{"formula": "Ag2 Ba1 Se4 Ti1", "sg": "I222", "xc": "DFT (PBEsol)", "cell parameter a [Å]": 6.614, "unit cell dimension b [Å]": 7.489, "unit-cell edge length c [Å]": 8.386, "calculated density [g/cm^3]": 5.731, "mean NN distance [Å]": 2.554, "shortest nearest-neighbor distance [Å]": 2.400}
{"formula": "As1 In2 P1", "sg": "P-4m2", "xc": "DFT-LDA", "cell parameter a [Å]": 4.182, "unit-cell edge length c [Å]": 5.911}
{"formula": "Si3 Sn1", "sg": "R3m", "case": "P on the Si site (next to 3 Si and 1 Sn), +3% biaxial strain in the (0001) plane (cubic {111}), 1 in 21 substituted", "xc": "DFT (PBEsol)", "cell parameter a [Å]": 4.156, "unit-cell edge length c [Å]": 19.46, "average of the 4 shortest interatomic distances from the doping site [Å]": 2.531, "lattice volume change on a per-atom basis [%]": -0.691}
{"formula": "Pb4 Sn1 Te5", "sg": "R-3m", "case": "In on the Pb site (site 2 of 2), doped with 25% indium", "xc": "r2SCAN meta-GGA", "cell parameter a [Å]": 4.527, "unit-cell edge length c [Å]": 56.39, "average of the 6 shortest interatomic distances from the doping site [Å]": 3.169, "lattice volume change on a per-atom basis [%]": -3.011}
{"formula": "In1 N1", "case": "(110) slab, thickness: approx. 8 Å", "xc": "DFT (PBEsol)", "cell parameter a [Å]": 3.290, "unit cell dimension b [Å]": 4.653, "mean NN distance [Å]": 2.260, "vertical height h between the lowest and highest atoms [Å]": 6.513}
{"formula": "tetragonal EuTiO3", "lab value": "a = 5.519, c = 7.816 Å (tetragonal perovskite, 100 K, high-resolution powder x-ray diffraction)", "xc": "DFT (PBEsol)", "cell parameter a [Å]": 5.429, "unit-cell edge length c [Å]": 7.849}
{"formula": "β-InSe", "lab value": "a = 4.005, c = 16.64 Å, density 5.55 g/cm³ (hexagonal)", "xc": "PBE+D3(BJ)", "cell parameter a [Å]": 4.039, "unit-cell edge length c [Å]": 16.73, "calculated density [g/cm^3]": 5.447, "mean NN distance [Å]": 2.663, "average interlayer spacing [Å]": 8.364}
{"formula": "Se1 Te1", "sg": "C2", "xc": "DFT (PBE)", "cell parameter a [Å]": 13.44, "unit cell dimension b [Å]": 4.391, "unit-cell edge length c [Å]": 7.778, "calculated density [g/cm^3]": 5.470, "mean NN distance [Å]": 2.639, "lattice angle β of the conventional cell [deg]": 124.9}
{"formula": "Mn1 Ta2 V3", "sg": "R-3m", "xc": "DFT (PBEsol)", "cell parameter a [Å]": 4.971, "unit-cell edge length c [Å]": 11.90}
{"formula": "As5 Ga4 In1", "sg": "R3m", "xc": "DFT (PBEsol)", "cell parameter a [Å]": 4.061, "unit-cell edge length c [Å]": 49.86, "calculated density [g/cm^3]": 5.373, "mean NN distance [Å]": 2.464, "shortest nearest-neighbor distance [Å]": 2.439}
{"formula": "Al3 Na7 O8", "sg": "P-1", "case": "Ga on the Al site (site 2 of 3), 1 of 6 replaced", "xc": "r2SCAN meta-GGA", "cell parameter a [Å]": 5.859, "unit cell dimension b [Å]": 7.949, "unit-cell edge length c [Å]": 11.28, "average of the 4 shortest interatomic distances from the doping site [Å]": 1.856, "lattice volume change on a per-atom basis [%]": 0.696}
{"formula": "Mg4 Se3 Te1", "sg": "Cm", "xc": "DFT (PBEsol)", "cell parameter a [Å]": 14.21, "unit cell dimension b [Å]": 4.289, "unit-cell edge length c [Å]": 7.417}